First-principles data

CaCu<sub>4</sub>As<sub>2</sub> [P4<sub>2</sub>/mnm] by r2SCAN meta-GGA => mean atomic volume 15.5 Å3/atom
Fe<sub>2</sub>Co<sub>3</sub>Ga [P-3m1] by DFT (PBEsol) => mean atomic volume 11.1 Å3/atom
Bi2Ge3O9 [P63/m], +1% biaxial strain in the (0001) plane by PET-OMat-S+D3(BJ) (machine-learned potential) => mean atomic volume 15.3 Å3/atom; vs observed: unstrained Bi2Ge3O9 (P63/m): volume = 14.86 Å³/atom (diffraction)
RuNiPtIn [F-43m] by r2SCAN meta-GGA (remark: doubtful) => mean atomic volume 15.1 Å3/atom